First-principles data

formula & symmetry & theory & remark & E_form [eV/atom] & measured \\
\hline
B27 iron monoboride & - & r2SCANh & - & -0.16 & formation enthalpy = -70 kJ/mol (approximate value) \\
D019 YAl3 & P63/mmc & PBE+D3 & - & -0.45 & formation enthalpy = -186 kJ/mol (give or take 0.019, at 298 K, by high-temperature Calvet calorimetry) \\
cubic Laves phase Fe2Lu & - & rev-vdW-DF2 & - & -0.19 & - \\
chalcopyrite cadmium silicon arsenide & I-42d & HSEsol & - & -0.19 & formation enthalpy = -74.5 kJ/mol \\
spinel cadmium chromium selenide & Fd-3m & vdW-DF2 & - & -0.59 & - \\
corundum-type Ta2Mg4O9 & P-3c1 & r2SCAN0 & - & -3.14 & - \\
chromium aluminum carbide MAX phase & - & GGA-PBEsol & - & -0.23 & - \\
orthorhombic Cr3B4 (chromium boride) & Immm & BEEF-vdW & - & -0.45 & formation enthalpy = -281.2 kJ/mol (orthorhombic, 298 K) \\
indium(III) phosphide (InP) & - & PET-OMat (a learned potential that was trained on PBE), at its own relaxed structure and not DFT's & - & -0.23 & formation enthalpy = -22 kcal/mol (sphalerite, 298 K) \\
orthorhombic samarium chromite (SmCrO3) & Pnma & r²SCAN & - & -3.19 & - \\
Fe2P-type Pt2Ge & - & vdW-DF3-opt2 & - & -0.33 & - \\
marcasite-type chromium diantimonide & - & r2SCAN+rVV10 & - & -0.09 & - \\
trigonal platinum diselenide (PtSe2) & P-3m1 & vdW-DF3-opt2 & - & -0.39 & - \\
rock-salt AgBr & Fm-3m & optB86b-vdW & - & -0.30 & formation enthalpy = -100.4 kJ/mol (298.15 K) \\
monoclinic mercurous sulphate (Hg2SO4) & P2/c & r²SCAN & - & -1.05 & formation enthalpy = -743.1 kJ/mol, or -1.1 eV/atom (monoclinic, 298 K) \\
alpha-germanium monoselenide & - & revPBE & it relaxed far from the starting structure & -0.20 & formation enthalpy = -50.3 kJ/mol, or -0.26066 eV/atom (298.15 K) \\
B1 yttrium mononitride & - & B3LYP & - & -1.89 & formation enthalpy = -71.5 kcal/mol, or -1.55 eV/atom (fcc, 298 K) \\
orthorhombic germanium monosulfide & - & HSE & - & -0.24 & formation enthalpy = -69 kJ/mol (orthorhombic) \\
monoclinic germanium phosphide & - & PBE+D3 & - & -0.02 & formation enthalpy = -21 kJ/mol (298.15 K) \\
tetragonal lead titanium oxide & - & r²SCAN & - & -2.54 & formation enthalpy = -1198.7 kJ/mol (macedonite, 298.15 K) \\
NdAlGe & I41md & BEEF-vdW & - & -0.66 & - \\
trigonal dichromium nitride (Cr2N) & P-31m & r²SCAN & - & -0.44 & formation enthalpy = -105.34 kJ/mol (298 K) \\
filled skutterudite Fe4PrP12 & - & GGA-PBE & - & -0.62 & - \\
monoclinic In2Na2SiS6 & Cc & r2SCAN+D4 & - & -1.03 & - \\